Calculated properties

formula & space group & system & expt. & theory & remark & cell volume per atom [A^3/atom] \\
\hline
ZnCdHg3STe4 & Cm, monoclinic & - & - & Stillinger-Weber (force field) & - & 30.7 \\
NbIrCo & P63/mmc & +2.4% uniaxial strain along [11-20] & - & r2SCAN & - & 14.0 \\
η-AuSn4 & Ccce, orthorhombic & uniaxial strain ε = +1.6% along [100] & unstrained AuSn4 (Aea2): volume = 24.84 Å³/atom (diffraction) & HSE06 & - & 25.5 \\
MgPb4S5 & Immm & - & - & LDA & - & 23.6 \\
Mg2TaN3 & Cmc21, orthorhombic & - & - & PET-OMAD-S (machine-learned potential) & - & 13.2 \\
CsAlO2 & I41/amd, tetragonal & - & CsAlO2 (Fd-3m): volume = 16.60 Å³/atom (diffraction) & MACE-MPA-0 (machine-learned potential) & - & 17.3 \\
Sr2TlInBr5Cl & P1 & - & - & r2SCAN & - & 38.2 \\
ordered TaGe0.25Si1.75 & P4mm, tetragonal & - & - & MACE-MPA-0 (machine-learned potential) & - & 14.8 \\
orthorhombic IrSi & - & - & volume = 13.99 Å³/atom (diffraction) & MACE-MPA-0 (machine-learned potential) & - & 14.4 \\
K2LaAgI6 & P-3m1, trigonal & - & - & r2SCAN & - & 45.3 \\
FrCs2TaO4 & I-42m & - & - & PBEsol & - & 25.5 \\
BeCd2S2Se & Imm2 & - & - & PBEsol & - & 21.8 \\
Ru2Ni & P-3m1, trigonal & +0.8% (0001) biaxial strain & - & PET-OMat-S (machine-learned potential) & - & 13.2 \\
ordered Sn0.125Ge0.25Si0.625 & Pmm2, orthorhombic & -3.6% (100) biaxial strain & - & r2SCAN & - & 21.3 \\
MgAuZn & Pm, monoclinic & - & - & r2SCAN & - & 16.5 \\
LiAgSe & Cmme, orthorhombic & - & - & PBEsol & - & 21.1 \\
hexagonal La2O3 & P-3m1, trigonal & - & La2O3 (Ia-3): volume = 18.62 Å³/atom (diffraction) & vdW-DF3-opt2 & - & 16.3 \\
Sr2TeI2 & P-3m1 & - & - & optB88-vdW & - & 42.2 \\
W2CrSe4Te2 & P3m1, trigonal & - & - & rVV10 & not the ground state; doubtful & 23.1 \\
Li2TaNbO6 & Amm2, orthorhombic & +1% (001) biaxial strain & - & AM05 & - & 14.4 \\
InGaAl2O6 & R-3, rhombohedral & uniaxial strain ε = +1% along [0001] & - & r²SCAN+D3(BJ) & - & 10.5 \\
La2H2ClI3 & P3m1, trigonal & - & - & r²SCAN+D3(BJ) & - & 28.2 \\
Mo2Ru3Al2Rh & Amm2 & - & - & PET-OMat-S (machine-learned potential) & - & 14.5 \\
MgHgZnTe3 & Cm, monoclinic & - & - & HISS & - & 32.1 \\